Calculations on CaMnO2 (Pmmn) (2 + 2 superlattice) with GGA-PBEsol yield a highest spin magnetic moment among all atomic sites of 4.421 μ_B. Calculations on La2AlFeO6 (Fm-3m) (1 + 1 superlattice) with WC (remark: doubtful: the result may owe much to the strain of another method's geometry) yield a highest spin magnetic moment among all atomic sites of 3.724 μ_B. Calculations on a sheet of NpO2F2 with r2SCAN+rVV10 yield a highest spin magnetic moment among all atomic sites of 1.107 μ_B. With HSE, we obtain for NdSF (P4/nmm) a highest spin magnetic moment among all atomic sites of 2.839 μ_B. Calculations on KGdSe2 (R-3m) with TPSSh yield a highest spin magnetic moment among all atomic sites of 6.755 μ_B. With GGA-PBEsol, we obtain for Ta4MoWFe2 (P4/mmm) (2 + 2 superlattice) (remark: doubtful: differences from other cells or methods may come from unequal k-meshes, smearings or other settings) a highest spin magnetic moment among all atomic sites of 0.962 μ_B, a magnetocrystalline anisotropy energy (positive for an easy axis) of 0.217 meV per atom and a magnetocrystalline anisotropy constant K (K > 0 for an easy axis) of 2.287 MJ/m³. Calculations on MnPtS4 (C2/m) with HSE03 yield a highest spin magnetic moment among all atomic sites of 3.492 μ_B. With GGA-PBEsol, we obtain for FeCo2Ni2Pt (Cm) (2 + 2 superlattice) a highest spin magnetic moment among all atomic sites of 2.737 μ_B. Calculations on MnPtSe2S2 (P2/m) (4 + 4 superlattice) with rev-vdW-DF2 yield a highest spin magnetic moment among all atomic sites of 2.813 μ_B. With HSEsol, we obtain for CrHfCN (I-4m2) (1 + 1 superlattice) a highest spin magnetic moment among all atomic sites of 2.530 μ_B. Calculations on NaCuMnTeSe (P3m1) (1 + 1 superlattice) with DFT-LDA yield a highest spin magnetic moment among all atomic sites of 4.057 μ_B. Calculations on Mg2Cd2CoCu3 (P4/mmm) (2 + 2 superlattice) with GGA-PBEsol (remark: doubtful: differences from other cells or methods may come from unequal k-meshes, smearings or other settings) yield a highest spin magnetic moment among all atomic sites of 1.088 μ_B. With r2SCAN+rVV10, we obtain for Cs2MnCdBr6 (P-3m1) (1 + 1 superlattice) a highest spin magnetic moment among all atomic sites of 4.597 μ_B. Calculations on Fe2RbSe2 (I4/mmm) with HSE yield a highest spin magnetic moment among all atomic sites of 3.241 μ_B. Calculations on rutile CoF2 with HSE yield a highest spin magnetic moment among all atomic sites of 2.792 μ_B. Experimentally, it has an ordered moment of 2.57 μB (for Co, at a low temperature). Calculations on DyVO4 (I41/amd) with GGA-PBEsol yield a highest spin magnetic moment among all atomic sites of 4.858 μ_B. When DyVO4 (I41/amd) is measured, the ordered moment is 9 μB (for Dy, 1.85 K).